We ran DFT (PBE) on AgCu2In [F-43m] and found that its density of states within about 0.2 eV of the Fermi energy is 0.280 states/eV per atom and its average electron speed at the Fermi level is 12.54 10⁵ m/s. We ran DFT (PBEsol) on cesium silicofluoride (Cs2SiF6) [Fm-3m] (using the Tl2SiF6 cell parameters) (remark: without LO-TO splitting) and found that its highest phonon wavenumber at q = 0 (without LO–TO splitting) is 715 cm-1. Experimentally, unstrained Cs2SiF6 (Fm-3m) has a highest zone-centre phonon of 723 cm⁻¹ (powder, infrared absorption in Nujol mull). We ran PET-OMat-S (machine-learned potential) on WB4 [Immm] (on the lattice of CrB4) and found that its lowest optical phonon frequency at Γ (imaginary shown as negative) is 453.3 cm-1. When rocksalt titanium(IV) carbide [Fm-3m] (pressure: 6 GPa) is calculated with DFT (PBE), the cell volume per atom is 10.0 Å³ per atom. Measurements on TiC (Fm-3m) at ambient pressure find a volume of 10.13 Å³/atom (diffraction). We ran PBEsol0 on I-aurous bromide and found that its theoretical smallest direct gap is 2.535 eV. We ran MACE-MPA-0 (machine-learned potential) on ordered PdTe0.5Se1.5 [P2_1] and found that its cell volume per atom is 21.6 Å³ per atom. We ran DFT (PBEsol) on α-aluminum(III) oxide [R-3c] (pressure: 10 GPa) and found that its cell volume per atom is 8.2 Å³ per atom. Experimentally, Al2O3 (R-3c) at ambient pressure has a volume of 8.50 Å³/atom (diffraction). We ran PBE+D3(BJ) on WSeTe [P-3m1] and found that its hole conductivity effective mass (directional harmonic mean) is 0.949 m₀. We ran PBE+D3(BJ) on zirconium(I) chloride (ZrCl) [R-3m] and found that its unit-cell parameter a is 3.403 Å, its unit-cell edge length c is 26.54 Å, its D_calc is 4.743 g cm⁻³, its avg. NN distance rNN is 2.624 Å and its shortest Zr–X distance (X any atom) is 2.624 Å. Measurements on it find a = 3.41, c = 26.66 Å (ZrCl type). When LiAg7 [Fm-3m] is calculated with DFT (PBEsol), the lowest optical phonon frequency at Γ (imaginary shown as negative) is 66.46 cm-1. We ran RPBE on Ge3TiO8 [Cmmm] and found that its theoretical smallest direct gap is 0.244 eV. We ran DFT (PBE) on pre-perovskite PbTiO3 [I4/m] (-1% uniaxial strain along [001]) and found that its unit-cell parameter a is 12.76 Å, its unit-cell edge length c is 3.756 Å, its D_calc is 6.587 g cm⁻³, its avg. NN distance rNN is 1.926 Å, its minimum distance from Ti to its nearest neighbors is 1.777 Å and its longest Ti–neighbour distance in the first coordination sphere is 1.949 Å. Experiment gives unstrained PbTiO3 (I4/m) a = 12.385, c = 3.82 Å (293 K, synchrotron powder diffraction). Experiment gives unstrained PbTiO3 (P4mm) a density of 7.9 g/cm³ (single crystal). When 24R-carborundum [R3m] (biaxially strained by +3.6% in the (0001) plane) is calculated with DFT (LDA), the direction-averaged in-plane stress σip (positive for tension) is 18.91 GPa. When Mo3Ru3Al5 [Cm] is calculated with SCAN, the theoretical electronic band gap is 0.00 eV. When β-quartz germanium(IV) oxide [P6_222] is calculated with DFT (PBE), the cell volume per atom is 16.8 Å³ per atom. In the lab, GeO2 (P42/mnm) shows a volume of 9.23 Å³/atom (diffraction). We ran MACE-MPA-0 (machine-learned potential) on Hf2VN3 [I4/mmm] (remark: without LO-TO splitting) and found that its highest phonon wavenumber at q = 0 (without LO–TO splitting) is 596 cm-1. We ran GFN1-xTB (tight binding) on In3GaAlN5 [R3m] (remark: without LO-TO splitting) and found that its highest phonon wavenumber at q = 0 (without LO–TO splitting) is 521 cm-1. We ran DFT (PBE) on In3V3N8 [Pm] (biaxially strained by +3.6% in the (001) plane) and found that its unit-cell parameter a is 8.430 Å, its unit-cell parameter b is 3.459 Å, its unit-cell edge length c is 8.163 Å, its D_calc is 4.711 g cm⁻³, its avg. NN distance rNN is 1.893 Å and its minimum distance from N to its nearest neighbors is 1.713 Å. When HfSnO4 [Cmmm] (-1% uniaxial strain along [010]) is calculated with DFT (PBEsol), the cell volume per atom is 12.2 Å³ per atom. We ran GW (G0W0@PBE) on ordered Al0.25Ga0.75N [P3m1] (-1.5% axial strain in the [11-20] direction) and found that its theoretical electronic band gap is 3.55 eV. In the lab, Al0.25Ga0.75N (alloy, P63mc) shows a band gap of 3.95 eV (film, 106 nm, 300 K, spectroscopic ellipsometry). We ran DFT (PBE) on SnGe6Pb [Pm] and found that its D_calc is 5.710 g cm⁻³, its avg. NN distance rNN is 2.559 Å, its unit-cell parameter a is 7.401 Å, its unit-cell parameter b is 4.265 Å, its unit-cell edge length c is 7.443 Å and its conventional unit-cell parameter β is 109.5 °. When GaSc5N6 [Amm2] ((001) in-plane biaxial strain of -1.5%, no out-of-plane cell relaxation) is calculated with PET-OMAD-S (machine-learned potential), the strain energy per atom is 6.985 meV atom⁻¹ and the direction-averaged in-plane stress σip (positive for tension) is -6.015 GPa. When Sn3Se2Te [I4/mmm] (+1% biaxial strain in the (100) plane) is calculated with PET-MAD-S 1.6 (machine-learned potential), the cell volume per atom is 29.5 Å³ per atom. When NaCl-type sodium bromide is calculated with GW (G0W0@LDA), the theoretical smallest direct gap is 6.548 eV. As measured, NaBr (Fm-3m) has an optical gap of 6.7 eV (lowest absorption peak). When Ag3CdNiSe4 [P-43m] (non-spin-polarized) is calculated with DFT (PBE), the density of states within about 0.4 eV of the Fermi energy is 0.771 states/eV per atom. When rutile magnesium difluoride (biaxially strained by +0.5% in the (001) plane) is calculated with GW (G0W0@PBE), the theoretical electronic band gap is 11.34 eV. In experiments on unstrained MgF2 (P42/mnm), the optical gap is 11.8 eV (single crystal, approximate one-photon absorption edge). We ran DFT (LDA) on B2 VRu [Pm-3m] and found that its cell volume per atom is 12.8 Å³ per atom. Experimentally, it has a volume of 13.37 Å³/atom (diffraction). We ran DFT (LDA) on Ga4Se3S [P3m1] and found that its CBM effective mass is 0.16 m₀. We ran PET-MAD-S 1.6 (machine-learned potential) on Sm-type elemental lithium (remark: without LO-TO splitting) and found that its highest phonon wavenumber at q = 0 (without LO–TO splitting) is 282 cm-1. When ordered W0.5Mo0.5N [Pmm2] (biaxially strained by -0.5% in the (010) plane) is calculated with PET-OMAD-S (machine-learned potential), the cell volume per atom is 10.0 Å³ per atom. When NaLiSbNbO6 [R3] is calculated with SevenNet-l3i5+D3(BJ) (machine-learned potential), the cell volume per atom is 11.3 Å³ per atom. We ran DFT (PBE) on Ge3Si7 [Imm2] and found that its heat of formation is 0.02 eV/atom.